BaSrZrTiO6 (F-43m, #216) was studied in SevenNet-l3i5+D3(BJ) (machine-learned potential), where its enthalpy of formation equals -3.25 eV per atom. VNbO4 (Cmmm) was studied in GGA-PBE, where its a-axis lattice constant equals 6.624 Å, its b-axis lattice constant equals 6.730 Å, its c-axis lattice parameter equals 3.002 Å, its calculated density equals 5.157 g/cm^3 and its mean NN distance equals 2.000 Å. Within GW (G0W0@PBE), CsTlGe2Cl6 (P4/mmm, #123) is found to have a calculated E_gap of 1.11 eV. PdNi3Ge4 (Pm, #6) (uniaxial strain ∥ [100]: -3%) was studied in GGA-PBEsol, where its longest Ge–neighbour distance in the first coordination sphere equals 2.807 Å and its average transverse strain equals 1.194 %. B2 CoFe (Pm-3m, #221) was studied in MS2, where its density of electronic states g(E) within roughly 0.2 eV on either side of the Fermi level equals 0.472 states/eV per atom, its average vF equals 5.270 10⁵ m/s, its spin polarisation near the Fermi level equals -39.37 % and its highest spin magnetic moment among all atomic sites equals 2.953 μB. As measured, it has an ordered moment of 3 μB (CuZn type, for Fe, ordered state). Within r²SCAN, rock-salt LaSb (Fm-3m) (remark: doubtful) is found to have a density of electronic states g(E) within roughly 0.2 eV on either side of the Fermi level of 0.071 states/eV per atom. Within GGA-PBE, SrGa3 (Pm-3m) is found to have a polycrystalline longitudinal elastic wave velocity vl of 3.720 km/s, a S-wave velocity of the polycrystalline material of 2.240 km/s and a Debye temperature (elastic) of 258.3 K. Within GGA-PBE, GaInN2 (C2/m, #12) (lattice fixed to that of ScInN2) is found to have a mean NN distance of 2.117 Å and a Ga-site bond length averaged over the 6 nearest neighbours of 2.290 Å. B3 magnesium oxide was studied in PET-OMat-S (machine-learned potential), where its B0 equals 113 GPa. In the lab, MgO (periclase, Fm-3m) shows a bulk modulus of 163 GPa. FeCo2NiB2 (Cm, #8) was studied in PET-OMat-S (machine-learned potential), where its B0 equals 254 GPa. PdNi5Sn2 (Pmm2, #25) was studied in rev-vdW-DF2, where its calculated E_gap equals 0.00 eV. InP (indium phosphide) (uniaxial strain ∥ [111]: +1%) was studied in PBE+D3(BJ) (remark: without LO-TO splitting), where its highest Γ-point phonon frequency equals 298 1/cm. In experiments on unstrained InP (zinc blende, F-43m), the highest zone-centre phonon is 305 cm⁻¹ (single crystal, 300 K, Raman scattering). CuO (cupric oxide) (Cmce, #64) was studied in rVV10, where its cell volume per atom equals 10.8 Å3/atom. Experimentally, CuO (C2/c) has a volume of 10.13 Å³/atom (diffraction). Within GGA-PBE, LiBiO3 (R-3) (on the lattice of LiNbO3) is found to have a mean NN distance of 2.023 Å and a Bi-site bond length averaged over the 3 nearest neighbours of 2.064 Å. Ag2CuSn (P3m1) (at 5 GPa) was studied in PET-OMat-S (machine-learned potential), where its cell volume per atom equals 17.5 Å3/atom. InAlPAs (Pmm2) was studied in GGA-PBE, where its calculated E_gap equals 0.89 eV. Within GGA-PBE, CaHgGeSe3 (P-6, #174) is found to have an elastic stiffness constant C44 of 3.08 GPa. Fe11Ni (P-6m2, #187) was studied in r²SCAN, where its highest spin magnetic moment among all atomic sites equals 2.795 μB. Within DFT-LDA, Sb4S3Te3 (Immm, #71) is found to have an a-axis lattice constant of 3.802 Å, a b-axis lattice constant of 5.928 Å, a c-axis lattice parameter of 22.72 Å, a calculated density of 6.263 g/cm^3 and a mean NN distance of 2.820 Å. Within GGA-PBE, AgAl5Se8 (F-43m) (-4.5% biaxial strain in the (001) plane) is found to have an E(ε) − E(0) of 1.049 meV/atom and a mean biaxial stress (tension positive) of -0.302 GPa. Ge3Sb2Se3Te3 (C2/m, #12) (ε_biax = +0.8% in the (001) plane) was studied in GGA-PBEsol, where its a-axis lattice constant equals 13.15 Å, its b-axis lattice constant equals 5.785 Å, its c-axis lattice parameter equals 8.161 Å, its calculated density equals 6.151 g/cm^3, its mean NN distance equals 2.795 Å and its shortest Te–neighbor distance in the first coordination shell equals 2.879 Å. RbCuTiN2 (P-4m2, #115) (uniaxial strain ∥ [100]: +3%) was studied in GGA-PBE, where its mh* (harmonic average over directions) equals 1.199 m_0. NbAs (niobium arsenide) (Fm-3m, #225) was studied in GGA-PBE, where its density of electronic states g(E) within roughly 0.2 eV on either side of the Fermi level equals 0.877 states/eV per atom and its average vF equals 5.413 10⁵ m/s. AgRu (P-6m2, #187) was studied in MACE-MPA-0 (machine-learned potential), where its cell volume per atom equals 15.7 Å3/atom. cubic double perovskite Ba2BiTaO6 (ε = +3% along [111], all other strain components zero) was studied in HSE06@PBE, where its calculated minimum direct band gap equals 3.757 eV. As measured, Ba2BiTaO6 (R-3) has a band gap of 3.2 eV (film, 40 nm, optical absorption). FePdNi2 (R3m, #160) (uniaxial strain ∥ [0001]: -3%) was studied in r²SCAN, where its density of electronic states g(E) within roughly 0.2 eV on either side of the Fermi level equals 1.021 states/eV per atom, its average vF equals 3.079 10⁵ m/s, its spin polarisation near the Fermi level equals -72.73 %, its highest spin magnetic moment among all atomic sites equals 3.048 μB, its E(ε) − E(0) equals 10.12 meV/atom and its axial stress under uniaxial loading (tensile positive) equals -8.465 GPa. NbMoCo10 (R-3, #148) was studied in SevenNet-0 (machine-learned potential), where its B0 equals 194 GPa. Within GGA-PBE, a 2D sheet of InCr2FeO4Cl4 (remark: not the ground state; doubtful) is found to have a vacuum work function of 6.01 eV. Within PBE+D3(BJ), VSe2 (P-3m1) (on the lattice of HfSe2) is found to have a density of states at the Fermi level of 0.725 states/eV per atom, an average vF of 1.605 10⁵ m/s, a spin polarisation near the Fermi level of 75.86 % and a highest spin magnetic moment among all atomic sites of 1.336 μB. Within GGA-PBE, La4N2Se3 (Pnnm, #58) (lattice fixed to that of La4N2S3) is found to have a mean NN distance of 2.568 Å and an average distance from the Se site to the atoms in its nearest-neighbour shell of 3.022 Å. Within PBE+D3(BJ), CdSnO2 (P2_1/m, #11) (pressure: 6 GPa) (remark: doubtful: the gap is so narrow that the bands may be crossed or inverted) is found to have a calculated E_gap of 0.13 eV. chalcopyrite magnesium silicon arsenide (I-42d, #122) was studied in PBE0, where its calculated minimum direct band gap equals 2.406 eV. Measurements on it find an optical gap of 1.83 eV (at an unstated temperature).